compound, symmetry, case, functional, remark, result, lab value
SiO2, #15, uniaxial strain ∥ [001]: +1.5%, revPBE+D3(BJ), doubtful, hole eff. mass (directional harmonic avg.) 2.027 m_e, -
Pd3Fe, #12, -, EAM (force field), -, mean atomic volume 14 A^3/atom, -
FeSi-type RuSi, -, -, HSE06, -, calculated bandgap 0.8 eV, band gap 0.26 eV (electrical transport)
CdBiS2Cl, #62, -3% biaxial (100) strain at constant perpendicular cell length, PET-OMat-S (machine-learned potential), -, elastic strain energy 11.90 meV per atom; ⟨σ_∥⟩ (tension positive) -2.865 GPa, -
YIn4N5, #87, -, PET-OMAD-S+D3(BJ) (machine-learned potential), -, G_H 102.2 GPa; polycrystalline Young's modulus (Hill) 257.0 GPa; single-crystal elastic constant C11 314.2 GPa; single-crystal elastic constant C12 118.0 GPa; single-crystal elastic constant C13 110.4 GPa; single-crystal elastic constant C33 283.6 GPa, -
CuGaCl2Br2, Cm, -, PET-MAD-S 1.6+D3(BJ) (machine-learned potential), without LO-TO splitting, top zone-centre optical mode 277 cm-1, -
HfO2, #137, (110) in-plane biaxial strain of -1%, CHGNet 0.3.0+D3(BJ) (machine-learned potential), without LO-TO splitting, top zone-centre optical mode 665 cm-1, unstrained HfO2 (P21/c): highest zone-centre phonon 773 cm⁻¹ (Raman scattering)
AlBiFe2O6, #146, in the unit cell of ScBiFe2O6, revTPSS, -, net spin moment 0.0 Bohr magnetons per atom, -
MoTiN2, #166, -, PET-OMat-S (machine-learned potential), without LO-TO splitting, top zone-centre optical mode 525 cm-1, -
beta1-NiZn, #123, -, LDA, -, mean atomic volume 11 A^3/atom, volume 12.19 Å³/atom (diffraction)
NaSbSeTe, -, "2D sheet, uniaxial strain of -1.2% parallel to the shortest primitive vector", PBEsol, -, hole eff. mass (directional harmonic avg.) 0.097 m_e; elastic strain energy 0.776 meV per atom; uniaxial stress (tension positive) -0.848 N/m, -
Mn2P, #189, -, PBEsol, -, density of states within about 0.2 eV of the Fermi energy 0.901 states/eV per atom; near-E_F spin polarization 52.52 %; largest on-site spin moment 2.633 Bohr magnetons, "ordered moment 1.68 μB (hexagonal, for Mn, 4.2 K, Mn II site)"
ZrNb3N4, #166, at 6 GPa, PBE, doubtful, density of states within about 0.2 eV of the Fermi energy 0.449 states/eV per atom, -
Si2CGe, #160, (0001) in-plane biaxial strain of +0.5%, PBE, doubtful, elastic strain energy 0.224 meV per atom, -
TiSi2, #225, -, PBE, doubtful: it includes the strain energy of another functional's geometry, formation enthalpy 0.2 eV per atom, TiSi2 (Fddd): formation enthalpy -171 kJ/mol (solute-solvent drop calorimetry)
Al3P2As, #156, -, GFN1-xTB (tight binding), -, wavenumber of the lowest-lying optical phonon at the Brillouin zone centre (negative if imaginary) 60.50 cm-1, -
Cd4SeTe3, #8, -, SevenNet-0 (machine-learned potential), -, mean atomic volume 35 A^3/atom, -
NbMoN2, #44, (001) in-plane biaxial strain of +1.5%, r2SCAN, -, longest Mo–neighbour distance in the first coordination sphere 2.234 Å; out-of-plane strain ε_⊥ for the (001) orientation -0.889 %, -
ScAl2N3, P3m1, -, PBEsol, without LO-TO splitting, top zone-centre optical mode 765 cm-1, -
MnCoB2, Pmn21, -, revPBE, -, net spin moment 0.5 Bohr magnetons per atom, "Co0.5Mn0.5B (alloy, Pnma): saturation moment per atom 0.4245 μB (VSM)"
Al3GaAs4, P3m1, -, PBEsol, -, elastic-constant Debye temperature T_D 360.7 K, -
Ga2SeS, P-6m2, -, PBE+D3(BJ), -, lattice constant a 3.695 Å; c 15.65 Å; ρ 4.497 g/cc; mean nearest-neighbour distance 2.417 Å; shortest Ga nearest-neighbour distance 2.380 Å; longest Ga–neighbour distance in the first coordination sphere 2.459 Å, -
C15 TaV2, #227, uniaxial strain ∥ [001]: +2%, r2SCAN+D3(BJ)+SOC, -, calculated bandgap 0.0 eV, "unstrained TaV2 (C-15, Fd-3m): band gap 0 eV (a metal, no gap)"
L10 PtNi, -, -, revTPSS, -, density of states within about 0.4 eV of the Fermi energy 1.667 states/eV per atom, -